DFT results

Crystal	Space group	System	Functional	Remark	Result	measured
trigonal TlHgSbBr$_{6}$	#149	-	DFT-LDA	-	m$_{e}$* 0.87 mₑ	-
triclinic C$_{4}$H$_{5}$BrClN$_{3}$	#2	-	optB86b-vdW	-	m$_{e}$* 4.03 mₑ	-
Mn3Co2IrSi6	C2/m	-	r2SCAN meta-GGA	-	lattice parameter along the a axis 7.971 Å; lattice parameter b 5.547 Å; lattice parameter c 6.193 Å; D$_{calc}$ 8.180 g/cc; mean nearest-neighbor separation 2.376 Å; conventional unit-cell parameter β 107.4 degrees	-
monoclinic Cu$_{2}$HgGeS$_{3}$Se	#8	-	PBE0-1/3	-	calculated energy gap 2.36 eV	-
hexagonal In$_{3}$Sn	#194	-	DFT (PBEsol)	-	spectral reflectance at 589 nm 91.89 %; optical constant n at 589 nm 0.905; 589 nm extinction coefficient 6.402; optical constant n at 193 nm 0.147; 193 nm extinction coefficient 1.889	-
orthorhombic AlCoNiCu	#47	-	HSEsol	doubtful	Hill shear modulus 57.23 GPa; Hill-averaged Young's modulus 153.0 GPa; Poisson's ratio (Voigt–Reuss–Hill average) 0.337; longitudinal acoustic velocity (polycrystalline average) 5.576 km/s; transverse acoustic velocity v$_{T}$ in polycrystalline form 2.766 km/s; Debye characteristic temperature from elastic data 408.9 K	-
Yb4Sb2O	I4/mmm	on the lattice of Yb4As2O	r2SCAN+D4	-	m$_{e}$* 0.13 mₑ	-
Cs3MoO3H3	R3	on the lattice of Cs3MoO3F3	HSE06 hybrid DFT	-	calculated minimum direct band gap 4.036 eV	-
Sr3Nb2O8	R-3m	-	DD-r2SCANH	-	calculated minimum direct band gap 7.188 eV	-
Ru4NiRh3Co6	Pm	-	r2SCAN meta-GGA	-	electronic DOS in a window of about ±0.4 eV centered on the Fermi energy 1.046 states/eV per atom; spin polarisation near the Fermi level -35.16 %; largest atomic spin magnetic moment 2.153 μ_B	-
rhombohedral Y$_{3}$AlTe$_{6}$	#148	-	MS1	-	calculated minimum direct band gap 1.442 eV	-
Ti2MnFe	P4/mmm	P4/mmm order with 33% unlike pairs	DFT (PBEsol)	-	energy relative to the ordered Fm$\bar{3}$m structure -3.203 meV per atom	-
trigonal Sr$_{2}$AgHgBi$_{2}$	#156	+0.75% isotropic strain within the (0001) plane	MS1	-	electronic DOS in a window of about ±0.4 eV centered on the Fermi energy 0.264 states/eV per atom	-
tetragonal Cd$_{2}$OSe	#122	8 GPa	DFT (PBEsol)	-	V/N 19.6 Å^3/atom	-
Ge3Si2C	Cm	+1% biaxial strain in the (001) plane	GFN1-xTB (tight binding)	-	V/N 19.0 Å^3/atom	-
cubic TiRh$_{3}$	#221	-	HSE06 hybrid DFT	-	V/N 13.7 Å^3/atom	volume = 13.96 Å³/atom (diffraction)